{"compound": "tetragonal BaSr2Ge3O9", "space_group": "P4/mmm, tetragonal", "method": "MACE-MPA-0 (machine-learned potential)", "bulk modulus [GPa]": 160}
{"compound": "rhombohedral ReSSe", "space_group": "R3m, rhombohedral", "method": "DFT (LDA)", "bulk modulus [GPa]": 59}
{"compound": "orthorhombic AlOI (aluminium oxyiodide)", "space_group": "Pmmn, orthorhombic", "method": "optB88-vdW", "bulk modulus [GPa]": 47}
{"compound": "tetragonal Ca4ZnO5", "space_group": "I4/m, tetragonal", "method": "rigid-ion Morse (force field)", "bulk modulus [GPa]": 125}
{"compound": "LuYO3", "space_group": "P3m1", "method": "DFT-PBEsol", "bulk modulus [GPa]": 159}
{"compound": "monoclinic ScGaAl4N6", "space_group": "Cm, monoclinic", "method": "PET-MAD-S 1.6 (machine-learned potential)", "bulk modulus [GPa]": 187}
{"compound": "rhombohedral Li16Ta2As8O", "space_group": "R-3, rhombohedral", "method": "MACE-MPA-0 (machine-learned potential)", "bulk modulus [GPa]": 39}
{"compound": "trigonal GaVC2", "space_group": "P3m1, trigonal", "method": "PET-OMAD-S (machine-learned potential)", "bulk modulus [GPa]": 167}
{"compound": "ScSbI6", "space_group": "R3", "method": "PET-MAD-S 1.6+D3(BJ) (machine-learned potential)", "bulk modulus [GPa]": 12}
{"compound": "C40 TiSi2", "space_group": "P6222", "method": "DFT-PBEsol", "bulk modulus [GPa]": 154, "expt.": "TiSi2 (Fddd): bulk modulus = 148.9 GPa (single crystal, Hill average of Nakamura's measured elastic constants)"}
{"compound": "cubic Fe (elemental iron)", "space_group": "Fm-3m, cubic", "method": "DFT (LDA)", "remark": "doubtful", "bulk modulus [GPa]": 347, "expt.": "Fe (Im-3m): bulk modulus = 165 GPa"}
{"compound": "trigonal Be2AsI", "space_group": "P3m1, trigonal", "method": "DFT (LDA)", "bulk modulus [GPa]": 39}